First-principles data

LaZnSbO (space group P4/nmm) by PBE → unit-cell edge length a 4.248 Å, c lattice constant 9.639 Å [experiment: a = 4.227, c = 9.538 Å (ZrCuSiAs type, tetragonal, 300 K, X-ray diffraction)]
ScTaB4 (space group Pmmm) by PBEsol → unit-cell edge length a 3.084 Å, lattice constant b 3.358 Å, c lattice constant 5.358 Å
MoTaS2Se2 (space group P-6m2, hexagonal), indium dopant on a molybdenum site, substitution level 1/4 by PBE+D3(BJ) → unit-cell edge length a 3.366 Å, c lattice constant 12.23 Å, average distance from the impurity site to the 6 nearest atoms 2.597 Å, ΔV_atom/V_atom 3.910 %
NbW3 intermetallic (space group Cmmm, orthorhombic) by r2SCAN → unit-cell edge length a 3.193 Å, lattice constant b 4.523 Å, c lattice constant 9.072 Å
cadmium aluminum gallium selenide CdAlGaSe4 (space group C2, monoclinic) by r2SCAN → unit-cell edge length a 8.238 Å, lattice constant b 10.74 Å, c lattice constant 5.826 Å, mass density 4.781 g/cm3, nearest-neighbor distance averaged over all atoms 2.441 Å, average distance between Ga and its 4 nearest neighbours 2.422 Å
lanthanum oxide La2O3 (space group C2/m, monoclinic), chlorine dopant on an oxygen site (4-fold site), biaxial ε∥ = -2.4% on (10-10), doping level 1/24 by LDA → unit-cell edge length a 7.151 Å, lattice constant b 3.792 Å, c lattice constant 5.806 Å, average distance from the impurity site to the 4 nearest atoms 2.724 Å, ΔV_atom/V_atom 3.342 %
CoNiSi4 (space group P4/mmm), Ag substituting for Ni, 1 in 4 by PBE → unit-cell edge length a 3.851 Å, c lattice constant 5.480 Å, average distance from the impurity site to the 8 nearest atoms 2.511 Å, ΔV_atom/V_atom 4.238 %
NbMoSe4 (space group P-6m2), In substituting for Mo, 1 in 4 by r²SCAN+D3(BJ) → unit-cell edge length a 3.458 Å, c lattice constant 12.80 Å, average distance from the impurity site to the 6 nearest atoms 2.698 Å, ΔV_atom/V_atom 4.015 %
Cd6S5Se (space group Cm, monoclinic) by r2SCAN → unit-cell edge length a 15.47 Å, lattice constant b 4.197 Å, c lattice constant 9.970 Å
Ti2SiGe (space group P2_1/m, monoclinic) by PBEsol → unit-cell edge length a 5.023 Å, lattice constant b 3.633 Å, c lattice constant 13.41 Å
TaNbP2 (space group Imm2), As substituting for P, 6.25% As by PBE → unit-cell edge length a 3.330 Å, lattice constant b 6.698 Å, c lattice constant 5.769 Å, average distance from the impurity site to the 6 nearest atoms 2.590 Å, ΔV_atom/V_atom 0.632 %
tetragonal rutile SnO2, indium dopant on a tin site, biaxial ε∥ = +3% on (001), doping level 1/8 by LDA → unit-cell edge length a 4.872 Å, average distance from the impurity site to the 6 nearest atoms 2.139 Å, ΔV_atom/V_atom 0.664 %
Sn2SiGe3 (space group Cm) by PBEsol → unit-cell edge length a 13.88 Å, lattice constant b 4.193 Å, c lattice constant 5.929 Å, mass density 5.140 g/cm3, nearest-neighbor distance averaged over all atoms 2.495 Å, cell angle beta (conventional cell) 115.2 deg
CoNiCu2 intermetallic (space group I-4m2, tetragonal) by PBEsol → unit-cell edge length a 3.529 Å, c lattice constant 6.968 Å
L11 CoPt (space group R-3m), Zn substituting for Co, 25% Zn by PBEsol → unit-cell edge length a 2.683 Å, average distance from the impurity site to the 12 nearest atoms 2.661 Å, ΔV_atom/V_atom 1.965 %
Mg2Cd2HgTe5 (space group R3m) by PBEsol → unit-cell edge length a 4.589 Å, c lattice constant 55.88 Å